DFT results

formula & space group & theory & average volume per atom [Å³/atom] & lab value \\
\hline
Ba$_{6}$Nb$_{3}$Mo$_{4}$O$_{21}$ & R$\bar{3}$ & r2SCAN & 13.7 & - \\
NaGeRuO$_{5}$ & C2/c & r2SCAN & 11.9 & - \\
Tl3MnO4 & P63 & r²SCAN+U+rVV10 & 19.1 & - \\
TiTaBi2 & P21/m & r²SCAN+rVV10 & 22.7 & - \\
ordered CuTe$_{0.2}$S$_{0.8}$ & P$\bar{3}$m1 & r²SCAN+rVV10 & 18.0 & - \\
Ti$_{2}$Mo$_{3}$Al$_{5}$ & R$\bar{3}$m & r2SCAN & 15.5 & - \\
double perovskite La2NiRuO6 & - & r2SCAN & 12.3 & volume 12.25 Å³/atom (diffraction) \\
Fe$_{4}$Ni$_{2}$Pt & C2/m & r2SCAN & 12.2 & - \\
Bi$_{2}$IrO$_{5}$ & C2/c & r²SCAN+rVV10 & 13.5 & - \\
V$_{2}$MoO$_{5}$ & C2/c & r²SCAN+U & 10.6 & - \\
Mg5SiP2 & C2 & r²SCAN+rVV10 & 21.5 & - \\
CoZn & P2$_{1}$/m & r2SCAN & 12.2 & - \\
MgAlGeN$_{3}$ & P2$_{1}$ & r2SCAN & 11.3 & - \\
Ba$_{2}$SmMgN$_{3}$ & C2/m & r2SCAN & 20.9 & - \\
HgCd$_{2}$BeTe$_{4}$ & P2$_{1}$ & r²SCAN+rVV10 & 31.0 & - \\
orthorhombic barium silicide & Pnma & LAK & 30.4 & volume 29.03 Å³/atom (diffraction) \\